Simulation summary

| formula | symmetry | system | functional | remark | result | experiment |
|---|---|---|---|---|---|---|
| CuZn7 | Fm-3m | - | r2SCAN meta-GGA | - | width of the hyperbolic range of photon energy 0.00 eV; chroma C* 3; lightness L* 95; redness a* -1; yellowness b* 2; least plasma energy over polarisations 9.63 eV | - |
| RuAl2 | I4/mmm | - | r2SCAN meta-GGA | - | shear modulus 138 GPa; Young's modulus 332 GPa | - |
| Ni<sub>4</sub>P<sub>2</sub>Zr | P4<sub>2</sub>/mnm | - | r2SCAN meta-GGA | - | volume 12.0 Å³/atom | - |
| C<sub>5</sub>Ta<sub>2</sub>Zr<sub>3</sub> | C2/m | - | r2SCAN meta-GGA | - | net magnetic moment 0.00 μB/atom | - |
| γ-trititanium pentoxide | - | - | r2SCAN+U | the magnetic order is undecided | largest atomic moment 0.61 μB; magnetisation 0.27 T; lead of parallel spins over the best other order 1 meV per magnetic atom | - |
| NiAs-type titanium monoantimonide | - | - | r2SCAN+rVV10 | - | formation energy -0.57 eV/atom | formation enthalpy = -140.6 kJ/mol (combustion calorimetry) |
| Sc3GeN2 | P63/mmc | - | r2SCAN meta-GGA | - | phonon-limited resistivity at 300 K 33.1 μΩ cm | - |
| L12 Fe<sub>3</sub>Ge | - | - | r2SCAN+DMFT at 600 K with a fixed double counting | - | resistivity's change with a tenth of the assumed scattering rate 7 %; paramagnet's power factor at 600 K by DMFT 0.1 μW/(cm K²); paramagnet's electronic thermal conductivity at 600 K by DMFT 12.1 W/(m K) | - |
| NaAu4In2 | I4/mmm | - | r2SCAN with the coupling to phonons | - | Sommerfeld coefficient γ in r2SCAN 8.06 mJ/(mol K²) | - |
| AsCuGeS | R3m | - | QSGW with the vertex | - | band gap by QSGW with the vertex 0.47 eV; least direct gap by QSGW with the vertex 0.47 eV | - |
| BaZnB2O5 | C2 | - | r2SCAN meta-GGA | - | volume 13.2 Å³/atom | - |
| Y4Ga2O9 | P21/c | (20-1) surface | r2SCAN meta-GGA | - | ionization energy 5.52 eV | - |
| GaS<sub>6</sub>Y<sub>3</sub> | Cmc2<sub>1</sub> | - | DD-r2SCANH with spin-orbit coupling | - | computed band gap 3.53 eV | band gap = 2.88 eV (powder, optical absorption edge) |
| C<sub>2</sub>PtTi<sub>3</sub> | P6<sub>3</sub>/mmc | - | Meep, on r2SCAN | - | wire-grid extinction ratio at 365 nm 32.3 dB; wire-grid transmittance at 365 nm 65 % | - |
| Rh<sub>2</sub>S<sub>3</sub>Sn<sub>3</sub> | R-3 | - | r2SCAN+rVV10 | - | formation energy -0.66 eV/atom | - |
| As<sub>2</sub>P<sub>3</sub>Se<sub>9</sub> | P2<sub>1</sub>/c | - | r2SCAN+rVV10 | - | bulk modulus 23 GPa | - |
| W3B | Cmcm | - | r2SCAN meta-GGA | - | density 17.59 g/cm³; energy above competing phases 77 meV/atom; cohesive energy 7.65 eV/atom; states at Fermi level 0.49 per eV per atom | - |
| AlCo<sub>2</sub>Fe<sub>2</sub> | R-3m | - | r2SCAN meta-GGA | - | bulk modulus 175 GPa | - |
| YSc2Te | Cmcm | (010) surface | r2SCAN+rVV10 | - | surface energy 1.12 J/m2 | - |
| As<sub>2</sub>Sc<sub>3</sub>Se | Immm | - | phonons alone in r2SCAN, at 300 K | - | mean free path of electrons at 300 K in r2SCAN, with any correction for spin-orbit coupling 11.6 nm; phonon-limited resistivity at 300 K 16.96 μΩ cm | - |
| ScGe<sub>2</sub> (scandium digermanide) | Cmcm | - | r2SCAN, for the best-conducting or the mean polarisation | above a zero of ε1 at 2.31 eV that is too damped to count | energy of the lowest plasmon for the best-conducting or the mean polarisation 16.67 eV | - |
| Hf2Pd3Zn | P4mm | - | r2SCAN meta-GGA | - | density 12.24 g/cm³; energy above competing phases -27 meV/atom; cohesive energy 5.15 eV/atom; states at Fermi level 0.38 per eV per atom | - |
| B<sub>4</sub>CoMn<sub>3</sub> | Pm | - | r2SCAN meta-GGA | - | largest atomic moment 2.28 μB; magnetisation 1.20 T; size of the spin polarisation at Fermi level 31 %; lead of parallel spins over the best other order 52 meV per magnetic atom | - |
| Cd2GeSiAs4 | I-4 | (103) surface | r2SCAN+rVV10 | may be polar | surface energy 0.83 J/m2 | - |
| wurtzite-derived N<sub>3</sub>PZn<sub>2</sub> | - | - | derived from AMSET without the carriers' screening of phonons (r2SCAN's bands fitted to HSE06's, with spin-orbit coupling), and from the phonons' Boltzmann equation (r2SCAN) | - | peak figure of merit with holes at 600 K for the lattice scaled from 300 K 0.0493 | - |
| chalcopyrite AgGaS2 | I-42d | - | DD-RSH-CAM with spin-orbit coupling | - | computed excess of the least direct gap over the band gap by DD-RSH-CAM 0.00 eV | - |
| Bi<sub>2</sub>S<sub>6</sub>Sr<sub>5</sub>Te<sub>2</sub> | P-3m1 | - | r2SCAN meta-GGA | - | net magnetic moment 0.00 μB/atom | - |
| AsCdLaO | P4/nmm | carriers: holes | PBEsol, with HSE06's band energies | - | acoustic phonons' share of the holes' resistance, to the nearest 5% 5 %; holes' density-of-states mass on HSE06's bands 0.51 mₑ | - |
| Cd<sub>4</sub>HgTe<sub>5</sub> | R3m | - | HSE06 hybrid DFT | - | highest vibration at Γ, without the longitudinal shift, in HSE06 158 cm⁻¹; strength of the strongest infrared line in HSE06 497 km/mol per formula unit; strength per volume of all the infrared lines in HSE06 3.78 km/mol per Å³; share of the strongest infrared line in the strength of all, in HSE06 37 %; frequency of the strongest infrared line in HSE06 136 cm⁻¹ | - |
| Cd3Nb2O8 | Cmce | - | HSE06 hybrid DFT | - | highest vibration at Γ, without the longitudinal shift, in HSE06 865 cm⁻¹; scattering efficiency of the strongest Raman line above 50 cm⁻¹ in HSE06 123.4 10⁻⁹ per cm and steradian; scattering efficiency of all the Raman lines above 50 cm⁻¹, longitudinal ones aside, in HSE06 457.4 10⁻⁹ per cm and steradian; share of the strongest Raman line in the spectrum's area, in HSE06 27 % | - |
| Ga<sub>4</sub>Pr<sub>2</sub>Tb<sub>3</sub> | P2<sub>1</sub>/c | - | r2SCAN+rVV10 | - | volume 25.9 Å³/atom | - |
| BaGe<sub>2</sub>Li<sub>2</sub>Mg<sub>2</sub> | R-3m | - | r2SCAN+rVV10 | - | formation energy -0.51 eV/atom | - |